Computed values

formula	symmetry	case	theory	remark	result	observed
CsSbP2O8	No. 147	[0001] axis strained uniaxially by +0.8%	DFT (r2SCAN)	-	electron effective mass 1.06 mₑ	-
MoP	No. 194	-	DFT (LDA)	-	mean atomic volume 14 Å³/atom	MoP (P-6m2): volume 14.35 Å³/atom (diffraction)
W2MoSi6	No. 21	pressure: 12 GPa	DFT (PBEsol)	-	mean atomic volume 13 Å³/atom	-
Sn5Ge6Si3	No. 160	-	GFN1-xTB (tight binding)	without LO-TO splitting	highest-frequency Γ mode without LO–TO splitting 365 1/cm	-
Ba2SbVO6	P4/mmm	spins ferromagnetic	LDA+U	doubtful: the average over energy may be far from the value at the Fermi level itself, and can even change the other way	near-Fermi-level density of states (DOS, window half-width ≈ 0.4 eV) 0.175 states/eV per atom	-
ordered Cd0.8Hg0.2Te	No. 160	under biaxial strain of +1.6% in the (0001) plane	revPBE	-	mean atomic volume 39 Å³/atom	-
ordered Sn0.5Ge0.5O2	No. 65	[001] axis strained uniaxially by +2%	rigid-ion Morse (force field)	-	strain-induced change in total energy 4.697 meV per atom; uniaxial stress (tension positive) 6.994 GPa	-
ZrSnSe4	No. 65	pressure: 6 GPa	DFT (PBEsol)	-	near-Fermi-level density of states (DOS, window half-width ≈ 0.2 eV) 0.162 states/eV per atom	-
HCdOCl	P63mc	+2.4% uniaxial strain along [11-20]	DFT (LDA)	-	calculated E_g 2.1 eV	-
ScZr2V	No. 25	-	DFT (PBE)	-	density 5.457 g/cc; mean nearest-neighbor separation 3.012 Å; lattice parameter a 3.267 Å; lattice constant b 4.821 Å; lattice parameter c 5.377 Å; average Zr-site bond length (12 nearest neighbors) 3.111 Å	-
ordered InP0.8As0.2	No. 160	-	LAK	-	formation energy per atom -0.5 eV atom⁻¹	-
ordered Mg0.75Zn0.25O	No. 221	under biaxial strain of +1% in the (001) plane	rigid-ion Morse (force field)	-	mean atomic volume 10 Å³/atom	-
Cu5NiSn2	No. 38	pressure: 10 GPa	DFT (PBE)	-	DOS at E_F 0.371 states/eV per atom	-
ZrSiC2	No. 186	ε_biax = -3% in the (0001) plane, all other strains zero	optB88-vdW	-	electron effective mass 0.46 mₑ	-
Al2SeS	R3m	+2.4% biaxial strain in the (0001) plane, other dimensions held	r2SCAN+rVV10	-	strain-induced change in total energy 11.05 meV per atom; mean in-plane normal stress in the tension-positive convention 3.083 GPa	-
FeCoNi2	Cm	-	DFT (PBE)	-	net magnetization 1.4 μB per atom	-